First-principles data

Si6CSn5 (Cm, no. 8), under uniaxial strain of +1.2% in the [100] direction
functional: DFT (PBE)
volume per atom: 22 Å^3/atom

4H-stannic sulfide
functional: r2SCAN+D3(BJ)
volume per atom: 23 Å^3/atom

As4SeO (Pc, no. 7), at p = 1 GPa
functional: DFT-LDA
volume per atom: 19 Å^3/atom

MoFe (Cmme, no. 67), under uniaxial strain of +2% in the [100] direction
functional: EAM (force field)
volume per atom: 14 Å^3/atom

RuCoNiSi6 (I4mm, no. 107), at p = 6 GPa
functional: PET-OMat-S (machine-learned potential)
volume per atom: 13 Å^3/atom

Ta2Si4CGe5 (P3m1, no. 156)
functional: r2SCAN meta-GGA
remark: doubtful: it relaxed to a cell whose proportions differ from the given one's by over 8%
volume per atom: 18 Å^3/atom

MnZnTe2 (R-3m, no. 166)
functional: DFT (PBEsol)
volume per atom: 22 Å^3/atom

La2MnSnO6 (C2/m, no. 12), under uniaxial strain of -1% in the [100] direction
functional: DFT (PBEsol)
volume per atom: 13 Å^3/atom

TiTaN2 (P4/mmm), +3% biaxial strain in the (001) plane
functional: AM05
volume per atom: 10 Å^3/atom

Zn3InAlO6 (R3m, no. 160)
functional: DFT-LDA
volume per atom: 11 Å^3/atom

rock salt gallium monoarsenide
functional: MACE-MPA-0 (machine-learned potential)
volume per atom: 19 Å^3/atom
measured: GaAs (F-43m): volume = 22.59 Å³/atom (diffraction)

ferroelectric LiTaO3 (R3c), +1.5% uniaxial strain along [11-20]
functional: PET-MAD-S 1.6+D3(BJ) (machine-learned potential)
volume per atom: 10 Å^3/atom
measured: unstrained LiTaO3 (R3c): volume = 10.57 Å³/atom (293 K, diffraction)